{"formula": "ZnScSe₂", "sg": "P4/mmm", "xc": "DFT-PBEsol", "volume [Å³/atom]": 19.6}
{"formula": "Ga4PAs2Sb", "sg": "Pmm2", "xc": "PET-OMAD-S (machine-learned potential)", "volume [Å³/atom]": 23.3}
{"formula": "V₃In", "sg": "Pm3̄n", "case": "under 6 GPa pressure", "xc": "MACE-MPA-0 (machine-learned potential)", "volume [Å³/atom]": 14.7}
{"formula": "Mg2AlSi", "sg": "Amm2", "xc": "r2SCAN-L", "volume [Å³/atom]": 19.5}
{"formula": "MgHg₂Zn₃Te₆", "sg": "P3m1", "xc": "MACE-MPA-0+D3(BJ) (machine-learned potential)", "volume [Å³/atom]": 31.6}
{"formula": "Hf2SiO", "sg": "P63/mmc", "case": "+1% biaxial strain in the (0001) plane", "xc": "DFT-PBEsol", "volume [Å³/atom]": 14.4}
{"formula": "InAlPAs", "sg": "R3m", "xc": "PET-OMAD-S (machine-learned potential)", "volume [Å³/atom]": 24.1}
{"formula": "CsRbH₂I₄", "sg": "I422", "xc": "r2SCAN0+SOC", "volume [Å³/atom]": 40.4}
{"formula": "Fe (iron)", "sg": "Fm3̄m", "expt.": "volume 11.58 Å³/atom (diffraction)", "xc": "DFT-PBEsol", "remark": "doubtful", "volume [Å³/atom]": 9.9}
{"formula": "BaRhAu₂", "sg": "R3̄m", "xc": "MACE-MPA-0 (machine-learned potential)", "volume [Å³/atom]": 25.8}
{"formula": "In₂GaN₃", "sg": "P3̄m1", "case": "(0001) plane strained biaxially by +2%", "xc": "DFT-PBEsol", "volume [Å³/atom]": 11.9}
{"formula": "Sc₂NaCuO₄", "sg": "R3̄m", "case": "m/n superlattice, m = 2, n = 2", "xc": "DFT-HSE06", "volume [Å³/atom]": 13.5}